{"compound": "BaBi2Mg2", "space_group": "P-3m1", "system": "+2.4% axial strain in the [0001] direction", "method": "LDA", "lowest ω_opt(Γ) (< 0 if imaginary) [cm-1]": 51.47}
{"compound": "Sr2SnZrS2O4", "space_group": "I4/m", "method": "LDA", "volume [Å³/atom]": 16}
{"compound": "CoMnSc", "space_group": "Imma", "system": "+3.38% shear, axes [010] and [001]", "method": "GGA-PBEsol", "remark": "not the ground state", "magnetization M [μ_B/atom]": 0.4}
{"compound": "FeYAsS", "space_group": "P4/nmm", "system": "spins ferromagnetic", "method": "PW91", "remark": "doubtful: it includes the strain energy of another functional's geometry", "ΔHf [eV per atom]": -0.9}
{"compound": "cubic BaO3Zr", "system": "(001)-plane biaxial strain: -1.5%", "method": "rigid-ion Morse (force field)", "volume [Å³/atom]": 14, "experiment": "unstrained BaO3Zr (Pm-3m): volume = 14.73 Å³/atom (diffraction)"}
{"compound": "CuFeNi4S8", "space_group": "F-43m", "system": "+2% axial strain in the [111] direction", "method": "WC", "electronic density of states near the Fermi level (within about 0.4 eV) [states/eV per atom]": 0.575}
{"compound": "ordered Sc0.8In0.2N", "space_group": "C2/m", "system": "(001)-plane biaxial strain: +1.6%", "method": "PET-MAD-S 1.6 (machine-learned potential)", "volume [Å³/atom]": 12}
{"compound": "CoMo3", "space_group": "Immm", "method": "GGA-PBE", "remark": "not the ground state", "electronic density of states near the Fermi level (within about 0.2 eV) [states/eV per atom]": 1.260, "mean Fermi velocity ⟨vF⟩ [10⁵ m/s]": 2.975, "highest spin magnetic moment among all atomic sites [μ_B]": 0.000, "electron spin polarization in an energy window around EF [%]": -22.32}
{"compound": "rock-salt SnAs", "space_group": "Fm-3m", "method": "GGA-PBEsol", "electronic density of states near the Fermi level (within about 0.2 eV) [states/eV per atom]": 0.319, "mean Fermi velocity ⟨vF⟩ [10⁵ m/s]": 14.83}
{"compound": "Si3C2Ge", "space_group": "P3m1", "method": "MACE-MPA-0 (machine-learned potential)", "stiffness matrix element C44 [GPa]": 10.61, "Poisson's ratio νH in the Hill approximation": 0.357}
{"compound": "FePd2Pt", "space_group": "Pmmm", "system": "on the lattice of FeCo2Pt", "method": "GGA-PBE", "calculated band gap Eg [eV]": 0.0}
{"compound": "fluorite CdF2", "space_group": "Fm-3m", "system": "under an applied pressure of 4 GPa", "method": "PBE+D3", "volume [Å³/atom]": 13, "experiment": "CdF2 (Fm-3m) at ambient pressure: volume = 13.03 Å³/atom (diffraction)"}
{"compound": "GeSi5W3", "space_group": "Fmm2", "system": "under an applied pressure of 12 GPa", "method": "SCAN", "remark": "doubtful: the average over energy may be far from the value at the Fermi level itself, and can even change the other way", "electronic density of states near the Fermi level (within about 0.2 eV) [states/eV per atom]": 0.064}
{"compound": "ordered PbS0.375Se0.625", "space_group": "Pm", "system": "(001)-plane biaxial strain: +0.8%", "method": "GGA-PBEsol", "directional harmonic mean hole mass ⟨1/mh*⟩⁻¹ [m0]": 0.117}
{"compound": "bcc Cs", "system": "-2.4% axial strain in the [001] direction", "method": "vdW-DF2", "volume [Å³/atom]": 85, "experiment": "unstrained Cs (Im-3m): volume = 111.66 Å³/atom (78 K, diffraction)"}
{"compound": "ordered In0.75Ga0.25P", "space_group": "Cm", "method": "GGA-PBE", "lowest ω_opt(Γ) (< 0 if imaginary) [cm-1]": 53.34}
{"compound": "ordered GeS0.2Te0.8", "space_group": "Cm", "system": "(001)-plane biaxial strain: +2.4%", "method": "GW (G₀W₀@PBE)", "calculated band gap Eg [eV]": 0.5}
{"compound": "Cl3HgK", "space_group": "Pm-3m", "system": "under an applied pressure of 1 GPa", "method": "RPBE", "volume [Å³/atom]": 31}
{"compound": "LuNbO8Si2", "space_group": "I-4m2", "system": "(001)-plane biaxial strain: -3%", "method": "LDA", "volume [Å³/atom]": 10}
{"compound": "O3PbTi", "space_group": "Amm2", "method": "GW (G₀W₀@LDA)", "calculated band gap Eg [eV]": 3.4}
{"compound": "MgFeCr4O8", "space_group": "Imm2", "system": "+1.5% uniaxial strain along [100], other dimensions held", "method": "r²SCAN", "highest spin magnetic moment among all atomic sites [μ_B]": 3.574}
{"compound": "MoN3Na", "space_group": "Pm-3m", "method": "LDA", "volume [Å³/atom]": 12}
{"compound": "InN5Sc3Y", "space_group": "Cm", "method": "GGA-PBEsol", "lattice parameter a [angstrom]": 10.78, "lattice parameter b [angstrom]": 3.255, "length of lattice vector c [angstrom]": 7.929, "D_calc [g/cm^3]": 5.605, "average distance from each atom to its closest neighbor [angstrom]": 2.244, "angle β between the conventional lattice vectors a and c [°]": 119.5}
{"compound": "Al2PAs", "space_group": "R3m", "method": "GGA-PBEsol", "directional harmonic mean hole mass ⟨1/mh*⟩⁻¹ [m0]": 0.278, "GH [GPa]": 42.52, "Hill-averaged Young's modulus [GPa]": 108.2, "stiffness matrix element C11 [GPa]": 144.3, "stiffness matrix element C12 [GPa]": 51.21}
{"compound": "ordered AlAs0.5Sb0.5", "space_group": "R3m", "system": "+2% axial strain in the [11-20] direction", "method": "PET-MAD-S 1.6 (machine-learned potential)", "volume [Å³/atom]": 26}
{"compound": "Al3As2Sb", "space_group": "I-4m2", "method": "GGA-PBEsol", "remark": "doubtful", "average ε∞": 10.95, "long-wavelength refractive index n∞ averaged over polarisation directions": 3.309}
{"compound": "PbRu4Si3", "space_group": "R3", "method": "PET-OMAD-S (machine-learned potential)", "lowest ω_opt(Γ) (< 0 if imaginary) [cm-1]": 106.3}
{"compound": "In2Al2BN5", "space_group": "R3m", "method": "PET-MAD-S 1.6 (machine-learned potential)", "remark": "without LO-TO splitting", "highest optical phonon frequency at Γ [cm-1]": 1185}
{"compound": "ordered InP0.5As0.5", "space_group": "Ima2", "method": "GGA-PBEsol", "ΔHf [eV per atom]": -0.2}
{"compound": "PdPtSe2Te2", "space_group": "Pm", "method": "PET-OMAD-S (machine-learned potential)", "remark": "without LO-TO splitting", "highest optical phonon frequency at Γ [cm-1]": 202}
{"compound": "ordered Sn0.5Ge2Si0.5N4", "space_group": "C2/m", "method": "PET-OMAD-S (machine-learned potential)", "GH [GPa]": 167.1, "Hill-averaged Young's modulus [GPa]": 401.1}
{"compound": "Mo2Ti", "space_group": "Fmmm", "system": "(010)-plane biaxial strain: +0.5%", "method": "MACE-MPA-0 (machine-learned potential)", "volume [Å³/atom]": 16}